Simulation summary

Task: estimate the PET-OMat-S (machine-learned potential) result for a neutral missing Ta atom in WTaSi4 [Cmmm] (36-atom cell, from the pure elements).
Answer: formation energy E_f 3.83 eV

Task: estimate the optB88-vdW result for a Re-on-Mo substitution in MoW2Si6 [C222] (1 in 4) (remark: doubtful: it includes the strain energy of another functional's geometry).
Answer: ΔE_sub 1.29 eV

Q: What does DFT (PBE) give for Sc2GaBi3 [P-6m2]?
A: The DOS near E_F (about ±0.4 eV) is 0.604 states/eV per atom.

Task: estimate the HSE06@PBE result for a sheet of alpha-PtO2 [P-3m1] (3 layers).
Answer: calculated E_gap 2.92 eV
In experiments on PtO2 (P-3m1), the band gap is 1.3 eV (film, optical).

Q: What does DFT (PBEsol) give for CrTi3CN3 [Cm]?
A: The cell parameter a is 9.773 Å, the b-axis lattice constant is 2.981 Å, the unit-cell edge length c is 5.116 Å, the D_calc is 5.649 g/cm³, the average distance from each atom to its closest neighbor is 2.052 Å and the interaxial angle β in the conventional cell is 100.1 °.

Q: What does revPBE+D3 give for a sheet of In2TeSe [R3m] (3 layers) (remark: doubtful)?
A: The IP is 4.54 eV.

Q: What does DFT (r2SCAN) give for neutral interstitial P in Ga2In6PAs7 [Pm] (32-atom cell)?
A: The maximum host-atom displacement is 1.271 Å.

Q: What does DFT (PBEsol) give for the (11-20) surface of InGaPSb [P3m1] (8.4 Å film)?
A: The E_surf is 0.25 J/m².

Q: What does DFT (PBE) give for a Sb-on-Nb substitution (site 1 of 2) in CrWNbN3 [P3m1] (25% Sb)?
A: The DOS near E_F (about ±0.4 eV) is 0.483 states/eV per atom, the degree of spin polarisation around E_F is 18.34 %, the total spin moment per cell is 6.012 μB and the maximum local spin moment is 1.929 μB.

Task: estimate the DFT (r2SCAN) result for the (001) surface of CrSb2 [Pnnm] (6.3 Å film) (remark: not the ground state).
Answer: work function Φ 4.26 eV

Task: estimate the DFT (PBEsol) result for SnCsI2Cl [P4/mmm].
Answer: Debye temperature from elastic constants 139.9 K

Task: estimate the PET-OMat-S (machine-learned potential) result for a neutral C vacancy (site 3 of 5) in SnSi4C5 [Cm] (30-atom cell, from the pure elements).
Answer: formation energy E_f 3.72 eV

Task: estimate the PET-OMat-S (machine-learned potential) result for the (010) surface of Cd2SSe [Pmc21] (14.6 Å film).
Answer: E_surf 0.26 J/m²

Q: What does DFT (PBEsol) give for a neutral missing In atom in ordered In0.5Al0.5N [R-3m] (under -0.5% of biaxial strain in the (0001) plane (on the ordered crystal's own axes), 28-atom cell)?
A: The average outward relaxation of the first-neighbor shell around the defect is 0.117 Å and the maximum host-atom displacement is 0.118 Å.

Q: What does HSEsol give for SnSb2Te4 [R-3m] (remark: doubtful: the step to a band edge, which was taken from another method's bands, may not hold here)?
A: The calculated E_gap is 0.22 eV.

Task: estimate the DFT (PBEsol) result for a Sn-on-Zr substitution in VZr2N3 [P-3m1] (12.5% Sn) (remark: doubtful).
Answer: cell parameter a 3.155 Å, unit-cell edge length c 7.534 Å, ⟨d⟩ from the doped site to its 6 NNs 2.229 Å and change in cell volume per atom 1.349 %

Task: estimate the PET-OMat-S (machine-learned potential) result for wurtzite mercury sulfide.
Answer: enthalpy of formation -0.12 eV/atom
Experiment gives HgS (phase not stated) a formation enthalpy of -58.2 kJ/mol, or -0.302 eV/atom (298 K).

Task: estimate the DFT (PBE) result for a Ga-on-Zn substitution in ZnNiSe2 [R-3m] (under -1.6% of biaxial strain in the (0001) plane ({111} on the underlying cubic axes), 1 in 7).
Answer: DOS near E_F (about ±0.4 eV) 0.597 states/eV per atom

Q: What does DFT (PBE) give for the (110) face of ordered MnGa0.5Al0.5 [Pmmm] (6.5 Å film)?
A: The E_surf is 1.51 J/m².

Task: estimate the DFT-LDA result for WNbSeS3 [Cm].
Answer: DOS near E_F (about ±0.4 eV) 0.418 states/eV per atom

Q: What does DFT (PBEsol) give for the (11-20) face of AlWN2 [P3m1] (5.9 Å film)?
A: The E_surf is 1.52 J/m².

Task: estimate the DFT (PBE) result for a Sb-on-Ge substitution in a sheet of germanium telluride (12.5% Sb).
Answer: thickness d from the bottommost to the topmost atom 3.061 Å, ⟨d⟩ from the doped site to its 3 NNs 2.963 Å and change in the in-plane area per atom 1.090 %

Q: What does DFT (r2SCAN) give for the (11-20) face of CuPt-ordered InAs0.5Sb0.5 [R3m] (4.5 Å film)?
A: The IP is 5.14 eV.

Q: What does DFT (PBE) give for InPt4La [I-4m2] (under +1% of biaxial strain in the (001) plane)?
A: The DOS near E_F (about ±0.4 eV) is 0.438 states/eV per atom.

Task: estimate the rev-vdW-DF2 result for P substituting for Se in Al2TeSe [P63mc] (1 in 8) (remark: doubtful: the moment doesn't fit the electron count, so bands are partly filled on this k-mesh).
Answer: total spin moment per cell 0.556 μB and maximum local spin moment 0.056 μB

Q: What does SevenNet-l3i5 (machine-learned potential) give for AlGa3In2N6 [Cm]?
A: The volume per atom is 12.9 Å^3/atom.

Q: What does hybrid DFT (HSE06) give for a (100)-oriented film of Al3P2As (about 8 Å thick ({110} on the underlying cubic axes), with Sb for the outermost As)?
A: The CBM depth below vacuum is 4.08 eV.

Task: estimate the DFT (PBE) result for the (11-20) face of PbHCl [P63/mmc] (5.9 Å film).
Answer: calculated E_g^dir 0.629 eV

Task: estimate the DFT (PBEsol) result for a neutral missing Si atom (site 2 of 2) in SiCO4 [P2] (36-atom cell).
Answer: total spin moment per cell 4 μB and maximum local spin moment 0.587 μB

Q: What does optB88-vdW give for a 2D sheet of 3R-tantalum disulfide (1 layer)?
A: The DOS near E_F (about ±0.2 eV) is 0.775 states/eV per atom.

Task: estimate the DFT (PBE) result for an Al-on-Hg substitution in L10 HgPd (1 in 16).
Answer: DOS near E_F (about ±0.4 eV) 0.309 states/eV per atom

Q: What does AM05 give for In3P2As [P-3m1]?
A: The DOS near E_F (about ±0.4 eV) is 0.441 states/eV per atom.